Crystal & Symmetry & Functional & Result & experiment \\
\hline
Tl4Nb4O13 & F-43m & r2SCAN+rVV10 & atomic volume 14.2 Å³ per atom & - \\
skutterudite rhodium triarsenide & - & r²SCAN & K_0 128 GPa & bulk modulus 130 GPa (skutterudite) \\
hexagonal Laves phase ScFe2 & P63/mmc, #194 & r²SCAN & largest site-resolved magnetic moment 2.49 μ_B; magnetisation μ_0M 0.91 T; absolute value of the spin polarization at E_F 50 %; energy of the lowest non-ferromagnetic order relative to the ferromagnetic state 102 meV per magnetic atom & net moment 0.967 μB/atom (at 4.2 K, by magnetometry) \\
Ca26 Mg1 O27 & Fm-3m, #225 & r2SCAN0 & atomic volume 13.5 Å³ per atom & - \\